formula  symmetry  case  method  result  observed
HfSiO4  I-4m2  biaxial ε_∥ = -1.5%, (001) plane  LDA  lattice constant a 3.627 Å; lattice constant c 9.883 Å; density 6.912 g/cm³; mean distance to the nearest neighbour 1.811 Å; shortest distance from Si to its first shell of neighbours 1.745 Å; longest distance from Si to its first shell of neighbours 1.839 Å  unstrained HfSiO4 (tetragonal, I41/amd): density = 7 g/cm³ (298 K)
ZrTiN2  R-3m  biaxial ε_∥ = -3.6%, (0001) plane  PBE  lattice constant a 3.027 Å; lattice constant c 15.76 Å; density 6.658 g/cm³; mean distance to the nearest neighbour 2.155 Å; shortest distance from Zr to its first shell of neighbours 2.254 Å; longest distance from Zr to its first shell of neighbours 2.254 Å  -
θ-TaN  -  biaxial ε_∥ = -3%, (0001) plane  PBEsol  lattice constant a 2.835 Å; lattice constant c 2.906 Å; density 16.00 g/cm³; mean distance to the nearest neighbour 2.189 Å; shortest distance from N to its first shell of neighbours 2.189 Å; longest distance from N to its first shell of neighbours 2.189 Å  unstrained TaN (B_h, P-6m2): a = 2.936, c = 2.885 Å; unstrained TaN (phase not stated): density = 13.7 g/cm³
PtZnSi  P-62m  at p = 3 GPa  PBEsol  lattice constant a 7.502 Å; lattice constant c 2.666 Å; density 11.06 g/cm³; mean distance to the nearest neighbour 2.519 Å; mean distance from the Zn site to its 4 nearest neighbours 2.510 Å  -
Pb2SSe  C2/m  -  r2SCAN  lattice constant a 14.26 Å; lattice constant b 4.296 Å; lattice constant c 7.439 Å; density 7.778 g/cm³; mean distance to the nearest neighbour 3.018 Å; β of the conventional cell 99.99 °  -
HfZrO4  P-4m2  biaxial ε_∥ = +1%, (001) plane  PBE  lattice constant a 3.641 Å; lattice constant c 5.234 Å; density 7.984 g/cm³; mean distance to the nearest neighbour 2.081 Å; shortest distance from Hf to its first shell of neighbours 2.076 Å; longest distance from Hf to its first shell of neighbours 2.076 Å  -
Mo6PbS8  R-3  -  PBEsol  lattice constant a 9.081 Å; lattice constant c 11.44 Å; density 6.338 g/cm³; mean distance to the nearest neighbour 2.420 Å; shortest distance from Mo to its first shell of neighbours 2.372 Å; longest distance from Mo to its first shell of neighbours 2.752 Å  a = 9.198, c = 11.442 Å (diffraction), density = 6.18 g/cm³ (Chevrel)
CoNiTi2O6  R3  uniaxial strain ε = +1.5% along [0001]  PBEsol  lattice constant a 4.991 Å; lattice constant c 13.85 Å; density 5.158 g/cm³; mean distance to the nearest neighbour 1.905 Å; shortest distance from Ti to its first shell of neighbours 1.873 Å; longest distance from Ti to its first shell of neighbours 2.100 Å  -